Simulation summary

- hexagonal Ni6Sn2Ge [P-62m, no. 189], ISPIN = 1: r2SCAN formation energy -0.11 eV/atom
- monoclinic MnSbO3(OH) [P21, no. 4]: r2SCAN volume 10.3 Å³/atom
- orthorhombic Li7Cu2Ga [Imma, no. 74]: r2SCAN magnetic moment 0.00 μB/atom
- orthorhombic ZnInNTe [Pna21, no. 33]: r2SCAN density 6.38 g/cm³, cohesive energy 2.97 eV/atom
- orthorhombic Hf4Os5P3 [Amm2, no. 38]: r2SCAN magnetic moment 0.00 μB/atom
- Cs2Al2TeSe3 [C2/c]: HSEsol formation energy -1.22 eV/atom
- orthorhombic TlTaS3 [Pnma, no. 62]: PBE magnetic moment 0.00 μB/atom
- Li2CuScO4 [I-4m2]: r2SCAN bulk modulus 138 GPa
- monoclinic Fe3Br5F2 [P2/m, no. 10]: r²SCAN+U+rVV10 volume 23.5 Å³/atom
- tetragonal PtCOCl2 [P-4, no. 81], species: CO: r²SCAN+D4 energy to give off CO 1.46 eV per molecule, mass that the first step gives off as CO 9.5 %
- orthorhombic HfMnCo [Imma, no. 74]: r2SCAN largest atomic moment 2.95 μB, magnetisation 0.94 T, size of the spin polarisation at Fermi level 20 %, lead of parallel spins over the best other order 73.8 meV per magnetic atom
- rhombohedral NiBr2 [R-3m, no. 166]: PBE volume 27.8 Å³/atom [lab value: volume 24.21 Å³/atom (diffraction)]
- BeZnSi2As4 [I-42m]: r2SCAN magnetic moment 0.00 μB/atom
- monoclinic B3P3N8 [Pm, no. 6]: r2SCAN density 3.40 g/cm³, energy above competing phases 165 meV/atom, cohesive energy 5.46 eV/atom
- cubic K3SbS4 [I-43m, no. 217]: GW (G₀W₀@r²SCAN) theoretical band gap 4.28 eV
- orthorhombic LaNb3O6 [Immm, no. 71]: r²SCAN+D4 density 6.68 g/cm³, states at Fermi level 0.301 per eV per atom
- monoclinic K2CuAuCl6 [C2/m, no. 12]: HSEsol volume 26.6 Å³/atom
- RbNiO2 [Pna21]: r²SCAN+U magnetic moment 0.00 μB/atom
- TeO3 [R-3c]: r²SCANh theoretical band gap 2.91 eV [lab value: optical gap 3.1 eV (at an unstated temperature, by diffuse reflectance)]
- orthorhombic ScNiSi3 [Cmmm, no. 65]: PBE shear modulus 79 GPa, Young's modulus 196 GPa
- triclinic SiHBr3·H2O [P1, no. 1]: r²SCAN+D4 density 2.81 g/cm³
- Heusler Co2NbAl [Fm-3m]: r2SCAN volume 13.1 Å³/atom
- orthorhombic TeClF5 [Cmcm, no. 63]: r²SCAN+D4 volume 18.5 Å³/atom
- alpha-Co2Si: PBEsol (remark: the magnetic order is undecided) magnetic moment 0.14 μB/atom
- cubic SrFeO3: PBE+U magnetic moment 0.80 μB/atom [lab value: saturation moment per atom 0.7 μB (in a saturating field, 4 K, pulsed-field magnetization along [111])]
- cubic RbAuF3 [Pm-3m, no. 221]: r2SCAN density 6.47 g/cm³, energy above competing phases 149 meV/atom, cohesive energy 3.16 eV/atom, states at Fermi level 0.23 per eV per atom
- orthorhombic WRuB2 [Pmc21, no. 26]: r2SCAN formation energy -0.23 eV/atom
- tetragonal Cd4CoI10 [I-4, no. 82]: r²SCAN+U density 3.10 g/cm³, energy above competing phases 20 meV/atom
- trigonal CeU2O6 [P-3m1, no. 164], species: O2: r²SCAN+U energy to give off O2 8.08 eV per molecule, mass that the first step gives off as O2 1.0 %
- monoclinic Mo3O3Cl11 [Cm, no. 8]: r²SCAN+U+rVV10 (remark: the magnetic order is undecided) largest atomic moment 0.39 μB, magnetisation 0.03 T, lead of parallel spins over the best other order 0.0 meV per magnetic atom
- cubic Na3PSe4 [I-43m]: HSE06 theoretical least direct gap 2.09 eV
- tetragonal Li2CuGeO4 [I-42m, no. 121]: r2SCAN formation energy -1.73 eV/atom